1. HfPdNiGa (space group F4̄3m): r2SCAN meta-GGA density 11.42 g/cm^3, mean NN distance 2.692 Å, cell parameter a 6.218 Å, average nearest-neighbor distance at the 8-coordinate Ni site 2.692 Å
2. Cd₂SnSiAs₄ (space group I4̄2m): r2SCAN meta-GGA lowest optical phonon frequency at Γ (imaginary shown as negative) 49.37 cm-1
3. PTaO₄ (space group Cm): vdW-DF-cx hole effective mass (harmonic mean over directions) 1.752 m₀
4. HfZr2TaN4 (space group P2/m): r2SCAN meta-GGA cell parameter a 5.529 Å, lattice parameter b 3.196 Å, lattice parameter c 5.539 Å, density 10.76 g/cm^3, mean NN distance 2.238 Å, lattice parameter β (conventional cell) 109.4 degrees
5. Ba₂PbSnSe₃S (space group Pm): HSE06 hybrid DFT lowest optical phonon frequency at Γ (imaginary shown as negative) 25.93 cm-1
6. LaAuTe (space group P4/nmm): DFT (PBEsol) computed band-gap energy 0.0 eV
7. Ca₂LaTaO₆ (space group R3̄), -0.8% biaxial strain in the (0001) plane: DFT (PBEsol) elastic strain energy 1.757 meV per atom, avg. in-plane stress (+ = tension) -2.482 GPa
8. BaWS₄ (space group I4₁/amd): r2SCAN meta-GGA average electron effective mass 0.65 m₀
9. Ca₆Te₂Se₃ (space group C2/m): r2SCAN meta-GGA E_f -1.9 eV per atom
10. ScSnTe (space group P4/nmm): DFT-LDA electronic density of states near the Fermi level (within about 0.2 eV) 0.491 states/eV per atom
11. Li₂SrGeS₄ (space group I4̄2m): DFT (PBEsol) mean atomic volume 20 Å3/atom [experiment: volume = 20.73 Å³/atom (293 K, diffraction)]
12. HfGaAl (space group P4/nmm): vdW-DF-cx electronic density of states near the Fermi level (within about 0.2 eV) 0.383 states/eV per atom
13. La₂Fe₂Al₂C (space group C2/m): DFT (PBEsol) bulk modulus B 76 GPa
14. SrAuSn (space group P4/nmm): HSE06 hybrid DFT lowest optical phonon frequency at Γ (imaginary shown as negative) 26.48 cm-1
15. SnPbSi2O8 (space group C2/m): PET-OMAD-S (machine-learned potential) (remark: without LO-TO splitting) highest-frequency Γ mode without LO–TO splitting 791 cm-1
16. In₃Al₂Sb₃As₂ (space group R3m): r2SCAN meta-GGA lowest optical phonon frequency at Γ (imaginary shown as negative) 28.51 cm-1
17. Y2CN2O2 (space group P-3m1), +1.5% biaxial strain in the (0001) plane: r2SCAN meta-GGA mean atomic volume 14 Å3/atom
18. rock-salt InAs (space group Fm3̄m): DFT (PBEsol) mean atomic volume 23 Å3/atom [experiment: InAs (F-43m): volume = 27.79 Å³/atom (diffraction)]
19. Ti₆Mo₂Cu₃Ni (space group I4mm): EAM (force field) G_VRH 53.73 GPa, Young's modulus (Voigt–Reuss–Hill average) 141.6 GPa, highest Gamma-point phonon wavenumber of the calculated cell 283.2 cm-1, Poisson's ratio (Voigt–Reuss–Hill average) 0.318, longitudinal wave speed cL in a polycrystal 5.527 km s⁻¹, S-wave velocity of the polycrystalline material 2.858 km s⁻¹
20. ScMo₂Si₂ (space group P4/mbm): HSE06 hybrid DFT E_f -0.5 eV per atom
21. MoZnInF₆ (space group P312): r2SCAN+rVV10 mean atomic volume 17 Å3/atom
22. TiPtZn (space group P4mm): DFT (PBEsol) product of resistivity and electron mean free path in the ab plane 8.329 10⁻¹⁶ Ω m², out-of-plane (c-axis) ρλ product 16.03 10⁻¹⁶ Ω m², Poisson's ratio (Voigt–Reuss–Hill average) 0.301, longitudinal wave speed cL in a polycrystal 4.768 km s⁻¹, S-wave velocity of the polycrystalline material 2.543 km s⁻¹, elastic-constant Debye temperature TD 346.1 K
23. VTa2NbC4 (space group P4/mmm), on the lattice of TiTa2NbC4: DFT (PBEsol) electronic density of states near the Fermi level (within about 0.2 eV) 0.444 states/eV per atom
24. BaPd2Ge (space group R-3m): HSE06 hybrid DFT E_f -0.8 eV per atom
25. NiPt₂ (space group I4/mmm): DFT (PBEsol) electronic density of states near the Fermi level (within about 0.2 eV) 1.506 states/eV per atom, average vF 3.477 10⁵ m/s, spin polarization near EF -36.61 %, largest local spin magnetic moment μ_spin 0.796 μB
26. Ba₂MgTe₂F₂ (space group P4̄m2): HSE06 hybrid DFT density 4.956 g/cm^3, mean NN distance 2.730 Å, cell parameter a 4.447 Å, lattice parameter c 10.03 Å, average nearest-neighbor distance at the 4-coordinate Mg site 2.818 Å
27. Zn₆Te₅S (space group Cm), +1% biaxial strain in the (001) plane: r2SCAN+D3(BJ) mean atomic volume 27 Å3/atom
28. AgCu₂Sn₂ (space group P6̄m2): HSE06 hybrid DFT electronic density of states near the Fermi level (within about 0.2 eV) 0.314 states/eV per atom
29. OsInO4 (space group P21/c): DFT (PBEsol) density 8.713 g/cm^3, mean NN distance 1.957 Å, cell parameter a 5.686 Å, lattice parameter b 4.713 Å, lattice parameter c 5.549 Å, lattice parameter β (conventional cell) 108.9 degrees
30. V₄AlSnC₂ (space group P6̄m2): PET-MAD-S 1.6 (machine-learned potential) E_f -0.5 eV per atom
31. ZrFeRhGa (space group F-43m), +0.75% biaxial strain in the (001) plane: r2SCAN meta-GGA (remark: without LO-TO splitting) highest-frequency Γ mode without LO–TO splitting 235 cm-1
32. Zn₂OS (space group Cm): r2SCAN meta-GGA (remark: without LO-TO splitting) highest-frequency Γ mode without LO–TO splitting 490 cm-1